DFT results

Within LDA, NiPdAg3 (P2/m, monoclinic) (remark: doubtful: it includes the strain energy of another functional's geometry) is found to have a formation energy per atom of 0.10 eV/atom.

MnLi5 (Cmmm) was studied in r2SCAN (remark: not the ground state; without LO-TO splitting), where its highest phonon wavenumber at q = 0 (without LO–TO splitting) equals 369 cm⁻¹.

Within PBEsol, Sn2CuNi3 (P6/mmm, hexagonal) (remark: without LO-TO splitting) is found to have a highest phonon wavenumber at q = 0 (without LO–TO splitting) of 282 cm⁻¹.

Within LDA, In4P3N (Cm, monoclinic) (remark: doubtful: it includes the strain energy of another functional's geometry) is found to have a formation energy per atom of -0.10 eV/atom.

Within HSE06, ScPrSi (I4/mmm, tetragonal) is found to have a computed electronic band gap of 0.00 eV.

Pd3PtSn4 (Pm) was studied in PBEsol, where its frequency of the lowest Γ-point optical mode (negative values denote imaginary frequencies) equals 63.13 cm⁻¹.

InPt2Sc3 (P4/mmm, tetragonal) was studied in HSE06, where its formation energy per atom equals -1.10 eV/atom.

Within HSE06, Ga2Au2YSr (P-3m1, trigonal) is found to have a computed electronic band gap of 0.00 eV.

Within TASK, FeNb5 (P4/mmm, tetragonal) ((001) plane strained biaxially by -0.8%) is found to have a computed electronic band gap of 0.00 eV.

Within OFR2, RuWHf2 (P4/mmm, tetragonal) is found to have a mean atomic volume of 17.2 Å3/atom.

Within mBEEF, ZnTe (F-43m) is found to have a mean atomic volume of 29.2 Å3/atom. As measured, it has a volume of 28.22 Å³/atom (diffraction).

Within HSE06, Al2Ga3TlSb6 (P3m1, trigonal) is found to have a formation energy per atom of -0.18 eV/atom.